We ran BEEF-vdW on ZrIrSn (P-62c) and found that its mean atomic volume is 19.6 Å^3/atom. In the lab, ZrIrSn (P-62m) shows a volume of 18.88 Å³/atom (diffraction).

When CuNb3O8 (P21/c) is calculated with BEEF-vdW, the mean atomic volume is 12.2 Å^3/atom. Measurements on it find a volume of 11.67 Å³/atom (diffraction).

When scheelite calcium tungsten oxide is calculated with PBEsol, the mean atomic volume is 12.8 Å^3/atom. Measurements on it find a volume of 13.03 Å³/atom (diffraction).

When B2 LaMg (Pm-3m) is calculated with MS2, the mean atomic volume is 30.5 Å^3/atom. Measurements on it find a volume of 31.29 Å³/atom (diffraction).

We ran LDA on ScAu (Pm-3m) and found that its mean atomic volume is 18.3 Å^3/atom. Experiment gives it a volume of 19.14 Å³/atom (diffraction).

We ran vdW-DF-cx on Pb7O4(BO3)Br3 (C2/c) and found that its mean atomic volume is 21.0 Å^3/atom. Experimentally, it has a volume of 21.17 Å³/atom (293 K, diffraction).

When ytterbium (Fm-3m) is calculated with AM05, the mean atomic volume is 33.2 Å^3/atom. Experiment gives Yb (P63/mmc) a volume of 41.63 Å³/atom (diffraction).

We ran r2SCAN on PbFe12O19 (P63/mmc) and found that its mean atomic volume is 10.7 Å^3/atom. Experimentally, PbFe12O19 (P63/mmc) has a volume of 10.44 Å³/atom (diffraction).